Calculated properties

Within HISS, GaNi₃Ba₂ (space group #25) is found to have a computed band-gap energy of 0.0 eV.
Within GGA-PBEsol, InLaAl₂Si (space group #107) is found to have a volume per atom of 21 Å³ per atom.
Within HSE06, ZnMg₃O₄ (space group #221) (at 10 GPa) is found to have a computed smallest valence-to-conduction band gap at the same k-point of 5.790 eV.
Within PET-OMat-S (machine-learned potential), LaCd₄Ba (space group #216) is found to have a modulus of rigidity (Hill average) of 12.33 GPa, a VRH Young's modulus of 33.16 GPa, an elastic stiffness coefficient c11 of 55.09 GPa, an elastic stiffness coefficient c12 of 25.61 GPa, an elastic stiffness coefficient c44 of 10.95 GPa and a VRH Poisson's ratio of 0.344.
YMoGa (space group P4/nmm) was studied in r²SCAN+rVV10, where its density of states within about 0.2 eV of the Fermi energy equals 0.382 states/eV per atom, its spin polarization ratio near the Fermi energy equals 36.31 % and its maximum atom-resolved spin moment equals 0.268 μB.
Within r²SCAN, Cd₆Se₂Te₃S (space group #5) (remark: without LO-TO splitting) is found to have a maximum zone-center phonon frequency (no LO-TO splitting) of 218 cm^-1.
Al₅As₂Sb₃ (space group #160) was studied in HSE06, where its CBM effective mass equals 0.13 m₀.
Li₂KRbTe₂ (space group #99) was studied in WC, where its E_form equals -1.1 eV/atom.
Sn2GeSi2 (space group R-3m) (+1.6% biaxial strain in the (0001) plane, other dimensions held) was studied in GGA-PBEsol (remark: without LO-TO splitting), where its maximum zone-center phonon frequency (no LO-TO splitting) equals 380 cm^-1.
Within GGA-PBEsol, NiAu2In (space group P4/mmm) (on the lattice of PdAu2In) is found to have a density of states within about 0.2 eV of the Fermi energy of 0.592 states/eV per atom, an average v_F of 5.053 10⁵ m/s, a maximum atom-resolved spin moment of 0.000 μB, a Drude plasma energy ħω_p averaged over directions of 5.681 eV, a bare in-plane plasma frequency ω_p,ab of 6.033 eV and a Drude plasma energy ħω_p along the c axis of 4.901 eV.
Within GGA-PBEsol, Ag2TlInI4 (space group P2/m) is found to have a modulus of rigidity (Hill average) of 7.76 GPa, a VRH Young's modulus of 21.42 GPa, a VRH Poisson's ratio of 0.380, a longitudinal wave velocity of the polycrystalline aggregate of 2.457 km/s and a polycrystalline transverse sound velocity of 1.080 km/s.
Within r²SCAN, rhombohedral Al₄C₃ (under uniaxial strain of -1.2% in the [112̄0] direction) (remark: without LO-TO splitting) is found to have a maximum zone-center phonon frequency (no LO-TO splitting) of 885 cm^-1. As measured, Al4C3 (R-3m) has a highest zone-centre phonon of 864 cm⁻¹ (the highest of six Raman-active modes, at room temperature, by Raman spectroscopy, on a powder).